Simulation summary

* ordered AlTa0.5Nb0.5Te4, isolated sheet: DFT (PBEsol) work function 4.9 eV
* Mg3PSb (space group Cmme): r2SCAN meta-GGA density of states within about 0.4 eV of the Fermi level 0.178 states/eV per atom
* Pb4AuRh (100) surface (space group I422, tetragonal), 7.1 Å thick: DFT-LDA work function 3.7 eV
* Cd3Ca (space group Pm-3m, cubic): DFT (PBEsol) (remark: doubtful) density of states within about 0.4 eV of the Fermi level 0.520 states/eV per atom
* SnSi5C6 (space group P3m1, trigonal), P dopant on a C site (P_C) (site 1 of 6), 1 of 18 replaced: DFT (PBE) substitution energy 1.7 eV
* VSe2 (space group P-3m1), neutral V vacancy, 24-atom cell: PBE+D3(BJ) mean outward shift of the defect site's first shell of neighbours -0.078 Å, largest shift of a host atom 0.087 Å
* PdPTe (010) surface (space group Cm, monoclinic), 5.4 Å thick: DFT (PBEsol) work function 4.7 eV
* NbTaSi2 (space group Pmm2), Ga substituting for Si (next to 2 Nb, 6 Si and 4 Ta), 6.25% Ga: DFT (PBEsol) lattice constant a 3.232 Å, lattice constant b 3.990 Å, lattice constant c 4.854 Å, mean distance from the doped site to its 12 nearest neighbours 2.840 Å, change in volume per atom 0.099 %
* ordered In0.4Ga0.2Al0.4As (11-20) surface (space group R3m, rhombohedral), 4.1 Å thick: DFT (PBEsol) electron affinity 3.7 eV
* AgLiCl2 (space group P4/mmm, tetragonal): RPBE electron effective mass 0.31 m_e
* Ge5Si (space group Imm2), (100) surface, 4.0 Å film, hydrogen-capped: PBE0@PBE theoretical smallest direct gap 3.486 eV
* AlLiPI (11-20) surface (space group R3m, rhombohedral), 6.3 Å thick: SevenNet-l3i5 (machine-learned potential) (remark: doubtful: the cells may differ in a second way, such as a distortion that only some of them made, so their differences needn't come from the stated change) surface energy -0.1 J/m2
* anatase-type tin(IV) oxide (001) surface, 20.8 Å thick: DFT (PBE) mean distance to the nearest neighbour 2.089 Å, distance between the film's outermost nuclei 19.37 Å, shortest distance between two atoms 2.080 Å
* ordered W0.5Mo0.5S2 (space group Cm, monoclinic), isolated sheet, 2 monolayers: PBE+D3(BJ) theoretical band gap 1.3 eV [expt.: W0.5Mo0.5S2 (alloy, P63/mmc): optical gap 1.87 eV (1 layer, reflectance contrast at room temperature)]
* rocksalt indium(II) telluride (001) surface, 6.3 Å thick: DFT (PBE) density of states within about 0.2 eV of the Fermi level 0.388 states/eV per atom
* cubic lanthanum oxide fluoride (110) surface (space group F-43m, cubic), 10.2 Å thick: DFT (PBEsol) ionization potential 4.8 eV
* ordered TiTa0.5Nb0.5O4 (space group Pm, monoclinic): DFT (PBE) (remark: doubtful) density of states within about 0.4 eV of the Fermi level 0.460 states/eV per atom
* In3NPAs (11-20) surface (space group P3m1, trigonal), 4.0 Å thick: PET-OMat-S (machine-learned potential) surface energy 0.3 J/m2
* Li2GeO3 (lithium metagermanate) (space group Cmc21, orthorhombic): rigid-ion Morse (force field) volume 11 Å³/atom [expt.: volume 10.66 Å³/atom (diffraction)]
* ordered In0.2Ga0.8P0.2Sb0.8 (010) surface (space group Cm, monoclinic), 4.3 Å thick: DFT (PBEsol) ionization potential 5.0 eV
* Ge2P2Te (space group P-3m1, trigonal): PET-OMAD-S (machine-learned potential) (remark: doubtful: it includes the strain energy of another functional's geometry) formation energy 0.1 eV/atom
* ThSiS (space group I4/mmm, tetragonal), As dopant on a Si site (As_Si), 1 of 10 replaced: r2SCAN meta-GGA substitution energy -1.0 eV
* In5AlGa2Te8 (space group C2): r²SCAN0 (remark: doubtful: it includes the strain energy of another functional's geometry) energy of mixing from In5Ga3Te8 and In5Al3Te8 in the C2 structure 36.11 meV/atom
* IrNi7Ge2Si6 (space group Pm), neutral Si interstitial, 32-atom cell: DFT (PBE) density of states within about 0.4 eV of the Fermi level 0.308 states/eV per atom
* rutile (titanium(IV) oxide), (100) surface plane, 9.2 Å thick: DFT (PBEsol) ionization potential 7.7 eV [expt.: TiO2 (P42/mnm): ionisation energy 7.67 eV (single crystal, (110) face, UPS work function plus XPS valence-band edge)]
* In4AuCo (space group R-3m, rhombohedral): r2SCAN meta-GGA theoretical band gap 0.0 eV
* α-sodium aluminum dioxide: DFT (PBEsol) lattice constant a 2.873 Å, lattice constant c 15.90 Å, density 3.591 g/cm³, mean distance to the nearest neighbour 2.039 Å, shortest distance between two atoms 1.940 Å [expt.: a = 2.868, c = 15.88 Å (α-NaFeO2 type, high-pressure form, synthesised at 110 kbar and 900 C), density 3.61 g/cm³ (α-NaFeO2 type, high-pressure form, synthesised at 110 kbar and 900 C)]
* AlNaGe (100) surface (space group P4/nmm, tetragonal), 10.4 Å thick: DFT (PBE) (remark: doubtful: it includes the strain energy of another functional's geometry) surface energy 0.5 J/m2
* Al4Cu (110) surface (space group Immm, orthorhombic), 9.0 Å thick: DFT-LDA work function 4.1 eV
* Y2Sc2InN5 (space group I4/mmm), (110) surface, 9.5 Å film: DFT (PBE) theoretical band gap 0.8 eV
* Ti (titanium) (space group Fm-3m, cubic), (001) surface plane, 4.1 Å thick: DFT (PBE) (remark: doubtful: it includes the strain energy of another functional's geometry) surface energy 1.4 J/m2 [expt.: Ti (P63/mmc): mean surface energy 1.7 J/m²]
* LaYB6C6 (space group R3m): DFT-LDA (remark: doubtful: it includes the strain energy of another functional's geometry) energy of mixing from LaB3C3 and YB3C3 in the R3m structure 42.28 meV/atom